Calculated properties

CHGNet 0.3.0 (machine-learned potential) run on LiCuIn2Te4 in I-4 finished: volume per atom = 32 Å3/atom
PBEsol run on hexagonal LiIr in P-6m2 finished: volume per atom = 13 Å3/atom; vs observed: volume = 13.36 Å³/atom (diffraction)
SevenNet-0 (machine-learned potential) run on rhombohedral CoPd in R-3m finished: volume per atom = 13 Å3/atom
PET-OMat-S (machine-learned potential) run on orthorhombic Ta₂NbWMo₂ in Cmm2 finished: volume per atom = 17 Å3/atom
r2SCAN+D4 run on trigonal ordered Ga₀.₅Al₀.₅P in P3m1 finished: volume per atom = 20 Å3/atom
PBE run on monoclinic MgZn₂O₃ in Cm finished: volume per atom = 12 Å3/atom
PBEsol run on trigonal ordered Cd₀.₅Zn₀.₅S in P3m1 finished: volume per atom = 22 Å3/atom
PBE run on orthorhombic ordered SnS₀.₅Se₀.₅ in Pmn2₁ finished: volume per atom = 27 Å3/atom
LDA run on orthorhombic PdAuSn₈ in C222 finished: volume per atom = 24 Å3/atom
PET-OMat-S (machine-learned potential) run on orthorhombic Ba₂ZnPBi in Ima2 finished: volume per atom = 34 Å3/atom
PBEsol run on tetragonal BaSrCaReS₆ in I-4 finished: volume per atom = 23 Å3/atom
PBEsol run on bct Si in I4/mmm finished: volume per atom = 21 Å3/atom; vs observed: Si (Fd-3m): volume = 20.02 Å³/atom (298 K, diffraction)
PET-OMAD-S (machine-learned potential) run on tetragonal SrAg₂As₂ in I4/mmm finished: volume per atom = 22 Å3/atom
PBEsol run on half-Heusler LuNiSb in F-43m finished: volume per atom = 20 Å3/atom; vs observed: volume = 20.04 Å³/atom (diffraction)
Stillinger-Weber (force field) run on rhombohedral ordered ZnS₀.₆Se₀.₄ in R3m finished: volume per atom = 21 Å3/atom
PBE+D3(BJ) run on trigonal ordered MgI₁.₇₅Br₀.₂₅ in P3m1 finished: volume per atom = 33 Å3/atom
r2SCAN run on rhombohedral MgZnHf₂O₆ in R3 finished: volume per atom = 11 Å3/atom
PBE run on AlRu in R-3m finished: volume per atom = 14 Å3/atom; vs observed: AlRu (Pm-3m): volume = 13.39 Å³/atom (diffraction)
MACE-MPA-0 (machine-learned potential) run on tetragonal NaYBi in I4/mmm finished: volume per atom = 29 Å3/atom
PBE run on cubic Ag in Fm-3m finished: volume per atom = 18 Å3/atom; vs observed: volume = 16.87 Å³/atom (diffraction)
PET-OMAD-S (machine-learned potential) run on orthorhombic BAlNP in Pmc2₁ finished: volume per atom = 11 Å3/atom
r2SCAN run on monoclinic Ti₃MoSi₂C₆ in C2 finished: volume per atom = 12 Å3/atom
PET-OMAD-S+D3(BJ) (machine-learned potential) run on gray As finished: volume per atom = 20 Å3/atom; vs observed: volume = 21.53 Å³/atom (diffraction)
PBEsol run on monoclinic MgAg₂GeTe₄ in C2 finished: volume per atom = 31 Å3/atom